Calculated properties

According to r2SCAN meta-GGA, ScZn3InO6 in R3m (at 4 GPa) has an atomic volume of 12.1 Å³/atom.
At the GGA-PBEsol level, TiAuAl₂ intermetallic in P4/mmm, No. 123 shows a ρ(300 K) of 13.2 μΩ·cm.
At the PET-OMAD-S (machine-learned potential) level, TiVC in Cm shows an atomic volume of 11.6 Å³/atom.
According to GGA-PBEsol, hafnium gallium tin nitride (Hf₄GaSnN₂) in P6̄m2, No. 187 has a formation energy per atom of -1.18 eV atom⁻¹.
At the PBEsol+D3(BJ) level, Li₂ZnCl₂Br₂ in Cmmm, No. 65 shows a harmonic mean of the directional hole effective masses of 0.699 m_e.
According to r2SCAN meta-GGA, Mg4Au4Al3Ga in P-43m has a cell length a of 6.192 Å, a calculated density of 7.245 g/cm^3 and a mean distance to the closest neighbouring atom of 2.672 Å.
According to HSE06 hybrid DFT, francium barium strontium fluoride (Fr₂BaSrF₆) in Fm3̄m, No. 225 (+1% (111) biaxial strain) has an atomic volume of 24.5 Å³/atom.
At the SevenNet-0 (machine-learned potential) level, TlHPbF₆ in P1, No. 1 (remark: without LO-TO splitting) shows a highest Γ-point phonon frequency of 1443 cm⁻¹.
At the GGA-PBEsol level, Mg₄Sn₃GeAs₈ in P1, No. 1 shows a lowest zone-center optical phonon frequency (negative if imaginary) of 42.70 cm⁻¹.
At the DFT-LDA level, Pb₄Zn₂Se₅Te in P3̄m1, No. 164 (remark: doubtful: it includes the strain energy of another functional's geometry) shows a formation energy per atom of -0.41 eV atom⁻¹.
According to SG4, Ba₂AsI in R3̄m, No. 166 (remark: without LO-TO splitting) has a highest Γ-point phonon frequency of 135 cm⁻¹.
According to rVV10, Zr3Te4Se2 in Cm has a formation energy per atom of -0.99 eV atom⁻¹.
According to PET-OMat-S (machine-learned potential), cesium yttrium selenide (CsYSe₂) in R3m, No. 160 has a lowest zone-center optical phonon frequency (negative if imaginary) of 52.25 cm⁻¹.
At the HSE06 hybrid DFT level, CrB-type YGe (under uniaxial strain of -3.6% in the [100] direction) shows a theoretical bandgap energy of 0.00 eV. When unstrained YGe (Cmcm) is measured, the band gap is 0 eV (metallic, no gap).
At the GGA-PBEsol level, K2SnTeO6 in R3 shows a lowest zone-center optical phonon frequency (negative if imaginary) of 129.2 cm⁻¹, a one-third of the trace of the high-frequency dielectric tensor of 3.259, a static refractive index n(0) averaged over directions of 1.805 and an optical birefringence (extraordinary minus ordinary) of -0.194.
At the r2SCAN meta-GGA level, Ti₂MoPt intermetallic in Fm3̄m, No. 225 (with the lattice vectors of Hf₂MoPt) shows a mean distance to the closest neighbouring atom of 2.849 Å and an average distance from the Ti site to its 8 nearest neighbors of 2.849 Å.
According to GGA-PBEsol, magnesium mercury sulfide (Mg₂Hg₃S₅) in R3̄m, No. 166 has an atomic volume of 19.3 Å³/atom.
According to HSE06 hybrid DFT, kotulskite (PdTe) in P63/mmc (-1.2% biaxial strain in the (10-10) plane) has a theoretical bandgap energy of 0.00 eV. When unstrained PdTe (NiAs type, P63/mmc) is measured, the band gap is 0 eV (a metal, no gap).
According to GW (G0W0@HSE06), Ba₄Te₃O in Pm3̄m, No. 221 has a theoretical bandgap energy of 1.73 eV.
At the LDA+SOC level, La₂IrAg intermetallic in P4/mmm, No. 123 shows an electronic DOS in a window of about ±0.2 eV centered on the Fermi energy of 0.790 states/eV per atom and a mean Fermi velocity ⟨vF⟩ of 5.162 10⁵ m/s.
According to r2SCAN meta-GGA, indium tantalum selenide (InTaSe₄) in P2/c, No. 13 (+2% strain along the [100] axis, no transverse cell relaxation) has a mean distance to the closest neighbouring atom of 2.562 Å, a shortest In–neighbor distance in the first coordination shell of 2.687 Å and a longest In bond length in the first coordination shell of 2.880 Å.
At the TPSS level, Na2MgC2O6 in R-3m shows a harmonic mean of the directional hole effective masses of 1.746 m_e.
At the OFR2 level, TaAlIr3 in Cmcm shows an electronic DOS in a window of about ±0.2 eV centered on the Fermi energy of 0.441 states/eV per atom.
According to r2SCAN+rVV10, TiNBr (titanium nitride bromide) in R3̄m, No. 166 (under uniaxial strain of -2% in the [112̄0] direction) has an atomic volume of 16.0 Å³/atom. Experimentally, unstrained TiNBr (Pmmn) has a volume of 18.26 Å³/atom (diffraction).